BaWO4 (barium tungsten oxide) (I4_1/amd, #141), (110) slab, slab thickness = 8.5 Å by HSE06@PBE => computed Eg^dir 6.087 eV
ordered BiSbTe2.5Se0.5 (Cm, #8) by r²SCAN (remark: doubtful: it includes the strain energy of another functional's geometry) => formation enthalpy -0.21 eV per atom
Ba2Mn2OSe2F2 (I4/mmm), (100) surface, 4.2 Å film by PBEsol => max. atomic spin moment ms 3.898 μB
D022 VNi3 (I4/mmm, #139), (100) slab, slab thickness = 3.5 Å by PBE => computed band gap 0.00 eV
GeBiSbSe4 (R3m, #160) by rSCAN (remark: doubtful: it includes the strain energy of another functional's geometry) => formation enthalpy -0.27 eV per atom
Nb3Ir (Pm-3n), neutral Nb vacancy, 32-atom cell, Ir-rich by PBEsol => ΔEf 2.69 eV
Ti3CN2 (Immm, #71), (001) slab, slab thickness = 18.2 Å by WC (remark: doubtful: it includes the strain energy of another functional's geometry) => γ_surf 3.03 J m-2
SrGe2 (strontium germanide) (P-3m1, #164), neutral interstitial N atom, 27 atoms/cell by r²SCAN (remark: doubtful) => total spin magnetic moment of the cell 0.329 μB, max. atomic spin moment ms 0.077 μB
CaAg (Cmcm), (001) surface, 13.7 Å film by r²SCAN => mean NN distance 2.977 angstrom, film thickness measured between the outermost atomic centers 11.51 angstrom, minimum atomic pair distance r_min 2.807 angstrom
Nb4AlC3 MAX phase by rev-vdW-DF2 => DOS within ~0.4 eV of EF 0.310 states/eV per atom
TiTaSi4 (titanium tantalum silicide) (F222, #22) by PBEsol => formation enthalpy -0.63 eV per atom
Pb3CSe (P3m1, #156) by rev-vdW-DF2 => computed band gap 0.00 eV
Ru-Ni compound Ru5Ni (Pmn2_1, #31), (100) slab, slab thickness = 8.1 Å by PBE => electron work function 4.48 eV
In2Ga2AsSb3 (Cm) by r²SCAN+D3(BJ) => cell volume per atom 29.8 Å^3/atom
GaBNP (R3m, #160), (11-20) slab, slab thickness = 6.4 Å by PBE => mean NN distance 1.712 angstrom, film thickness measured between the outermost atomic centers 5.268 angstrom, minimum atomic pair distance r_min 1.422 angstrom
YLaSi2O7 (C2, #5) by PBEsol => formation enthalpy -3.27 eV per atom
α-ScHO2, (010) slab, slab thickness = 8.1 Å by LDA (remark: doubtful: it includes the strain energy of another functional's geometry) => γ_surf 1.60 J m-2
CsRbSnI6 (cesium rubidium tin iodide) (F-43m, #216) by PBEsol+D3(BJ) (remark: doubtful: the run may have ended in a false, metastable or unconverged electronic or spin state) => G_VRH 6.69 GPa, Hill Young's modulus EH 18.37 GPa, Poisson's ratio (Hill) 0.372
InGa3Al2P6 (P-4m2), neutral Al-on-P antisite (site 1 of 3), 24-atom cell by PBEsol => average outward relaxation of the first-neighbor shell around the defect 0.134 angstrom, maximum change in position of a host atom 0.162 angstrom
ordered ZnTe0.25Se0.25S0.5 (P-42m, #111) by PBEsol => cell volume per atom 22.1 Å^3/atom
ordered Sn0.5Ge0.5O2 (Cmmm, #65) by rigid-ion Morse (force field) => cell volume per atom 10.6 Å^3/atom
Pt-Ag compound Pt3Ag2 (C2/m, #12), Cd dopant on an Ag site, Cd doping level: 8.33% by PBEsol => DOS within ~0.4 eV of EF 0.847 states/eV per atom
YInSc2N4 (yttrium indium scandium nitride) (Pmm2, #25) by WC (remark: doubtful: it includes the strain energy of another functional's geometry) => energy of mixing ΔE_mix (reference states: YScN2 and InScN2, both in space group Pmmn) 7.462 meV/atom
ordered Al1.5Ga0.5O3 (Cm, #8), Zn dopant on a Ga site, 1 of 4 replaced by PBEsol0 => computed maximum bandgap in the neighbourhood of the Fermi energy 4.881 eV, computed occupied-unoccupied gap 0.913 eV, total spin magnetic moment of the cell 1 μB, max. atomic spin moment ms 0.199 μB; vs measured: Al1.5Ga0.5O3 (alloy, R-3c): band gap 7.88 eV (film, XPS energy-loss onset)
Al2NP (R-3m, #166), neutral interstitial O atom, 28 atoms/cell by r²SCAN => DOS within ~0.4 eV of EF 0.100 states/eV per atom
ordered Mg0.5Zn0.5O (I2_12_12_1, #24), Ga dopant on a Zn site, -1% biaxial strain in the (100) plane, 1/8 doping by r²SCAN+D3(BJ) (remark: doubtful: it includes the strain energy of another functional's geometry) => substitution energy E_sub 0.55 eV
CsRbGeF6 (F-43m, #216), neutral Cs vacancy, supercell size: 36 atoms, reference: pure elements by PBE => ΔEf 7.13 eV
Hf-Au-Zn compound Hf4AuZn (C2/m, #12), (100) slab, slab thickness = 17.0 Å by PET-OMat-S (machine-learned potential) => γ_surf 2.15 J m-2
4H-ZnS, Al dopant on a Zn site (site 1 of 2), 1 of 16 replaced by PBE => lattice constant a 3.869 angstrom, unit-cell parameter c 12.64 angstrom, average of the 4 shortest interatomic distances from the doping site 2.317 angstrom, ΔV/V (per-atom volumes) 1.435 %
GeSiCSn (R3m, #160), (11-20) slab, slab thickness = 3.7 Å by PBE (remark: doubtful: it includes the strain energy of another functional's geometry) => γ_surf 0.80 J m-2
MnSe (manganese selenide) (C2/m, #12), neutral interstitial N atom, biaxially strained by +2% in the (11-20) plane, cell of 36 atoms by PBEsol (remark: doubtful) => total spin magnetic moment of the cell 0.333 μB, max. atomic spin moment ms 4.085 μB
AuCuSb (gold copper antimonide) (Pmm2, #25), (010) slab, slab thickness = 10.5 Å by LDA (remark: doubtful: it includes the strain energy of another functional's geometry) => γ_surf 1.03 J m-2